Calculated properties

When Cd3 Te5 Zn2 (R3m) is calculated with GGA-PBEsol (remark: without LO-TO splitting), the highest optical phonon frequency at Γ is 186 cm^-1. When BaYNi2Si2 (P4mm) is calculated with rev-vdW-DF2, the cell volume per atom is 20.6 Å^3/atom. When In2 Se4 Sn1 (R-3m) is calculated with SCAN+rVV10, the formation energy per atom is -0.52 eV per atom. We ran GGA-PBEsol on NaLi2AcP2 (P-3m1) and found that its formation energy per atom is -0.91 eV per atom. We ran GGA-PBEsol on Ti3 Zn4 Zr1 (P4mm) and found that its lowest optical phonon frequency at Γ (imaginary shown as negative) is 99.10 cm^-1, its 300 K lattice-scattering resistivity in the basal plane is 31.07 uOhm cm, its phonon resistivity ρ_ph parallel to c at room temperature is 60.74 uOhm cm and its average distance an electron travels between collisions at room temperature is 4.180 nm. When B1 Ga4 P5 (R3m) is calculated with GGA-PBEsol, the lowest optical phonon frequency at Γ (imaginary shown as negative) is 60.86 cm^-1. When C1 Ge1 Sn2 (P3m1) is calculated with PET-MAD-S 1.6 (machine-learned potential), the G_H is 37.43 GPa, the aggregate Young's modulus Y (VRH) is 95.72 GPa, the C11 is 120.2 GPa, the C12 is 41.90 GPa, the C13 is 41.55 GPa and the C33 is 163.5 GPa. When Al1 Ga1 Sb2 (P21/m) is calculated with TASK, the hole effective mass (harmonic mean over directions) is 0.194 m0. When Ge3 Si1 (P3m1) is calculated with GFN1-xTB (tight binding), the cell volume per atom is 23.7 Å^3/atom. When Mg2SnS3 (P-3m1) is calculated with LDA, the C13 is 54.63 GPa, the C33 is 134.3 GPa, the C44 is 51.75 GPa, the ν_VRH is 0.268, the aggregate compressional wave velocity V_P is 5.890 km/s and the speed of sound (shear waves, polycrystal) is 3.317 km/s. When AuAlSe2 (P42/m) is calculated with LDA, the cell volume per atom is 25.7 Å^3/atom. When C1 Hf2 N3 Ti4 (C2) is calculated with r²SCAN, the electronic DOS in a window of about ±0.4 eV centered on the Fermi energy is 0.360 states/eV per atom, the highest Γ-point phonon frequency of the simulation cell is 666.8 cm^-1 and the HfTi2N2–HfTi2C2 mixing energy (Immm endmembers as reference) is -22.08 meV atom⁻¹. When KLiSnS2 (C2/m) is calculated with PET-MAD-S 1.6+D3(BJ) (machine-learned potential), the lowest optical phonon frequency at Γ (imaginary shown as negative) is 37.98 cm^-1. When Cu1 In1 S4 Sn1 (I-4) is calculated with HSE06, the theoretical E_g is 1.86 eV. As measured, Cu1 In1 S4 Sn1 (I-4) has a band gap of 1.4 eV (nanostructure, UV-vis absorption). When Ag2 Au2 Cs1 P2 Rb1 (C2) is calculated with r2SCAN+D3(BJ)-ATM, the hole effective mass (harmonic mean over directions) is 0.306 m0 and the highest Γ-point phonon frequency of the simulation cell is 432.6 cm^-1. We ran GGA-PBEsol on Hg1 Mg1 S4 Zn2 (P3m1) and found that its elastic-constant Debye temperature T_D is 266.0 K. When Al1 In1 Mg1 Se4 (Imma) is calculated with r2SCAN+D3(BJ) (remark: doubtful: it includes the strain energy of another functional's geometry), the MgAl2Se4–MgIn2Se4 mixing energy (Fd-3m endmembers as reference) is 14.26 meV atom⁻¹. When Al1 Mo5 (Cmmm) is calculated with PET-OMat-S (machine-learned potential) (remark: without LO-TO splitting), the highest optical phonon frequency at Γ is 313 cm^-1. When TlCu3O2 (P2) is calculated with GGA-PBEsol, the lowest optical phonon frequency at Γ (imaginary shown as negative) is 22.55 cm^-1. When Al1 Ga1 N2 (R-3m) (under uniaxial strain of +0.75% in the [0001] direction) is calculated with GGA-PBEsol, the cell volume per atom is 8.9 Å^3/atom. When Sc2O2S (P63/mmc) is calculated with GGA-PBEsol (remark: without LO-TO splitting), the highest optical phonon frequency at Γ is 605 cm^-1. When As2 Ga2 Nb1 Ti1 (P4mm) is calculated with r²SCAN, the formation energy per atom is -0.52 eV per atom. When C1 F1 N2 Y1 (Cmcm) is calculated with HSE06, the theoretical E_g is 4.08 eV. When As1 Ga4 P1 Sb2 (Pmm2) (under uniaxial strain of +0.75% in the [010] direction) is calculated with r²SCAN, the theoretical lowest direct bandgap is 0.344 eV. We ran r²SCAN on Co1 Ni2 Pd1 (R3m) and found that its net spin moment is 0.93 Bohr magnetons per atom. When Hf1 Mo3 N4 (I4/mmm) is calculated with r²SCAN, the electronic DOS in a window of about ±0.2 eV centered on the Fermi energy is 0.635 states/eV per atom. When NaMnCl3 (R-3) (-3% biaxial strain in the (11-20) plane) is calculated with GGA-PBEsol, the lowest optical phonon frequency at Γ (imaginary shown as negative) is 79.56 cm^-1. When Ge5 P6 Si1 (Cm) is calculated with rVV10, the electronic DOS in a window of about ±0.4 eV centered on the Fermi energy is 0.079 states/eV per atom. When Sc2 Se1 Te1 (P-6m2) (+4.5% uniaxial deformation along [0001], cell otherwise fixed) is calculated with GGA-PBEsol, the ρ_0λ within the basal plane is 19.95 10⁻¹⁶ Ω m², the c-axis resistivity–mean free path product is 15.51 10⁻¹⁶ Ω m², the E(ε) − E(0) is 18.48 meV atom⁻¹ and the uniaxial stress (tension positive) is 5.399 GPa. When Al2 Ga1 P2 Sb1 (I-4m2) is calculated with GGA-PBEsol, the theoretical lowest direct bandgap is 1.015 eV. When Cs1 Rb1 S2 (Pmc21) is calculated with r²SCAN, the static k value is 7.5. When Cd7 Te8 Zn1 (P3m1) is calculated with GGA-PBEsol, the formation energy per atom is -0.37 eV per atom.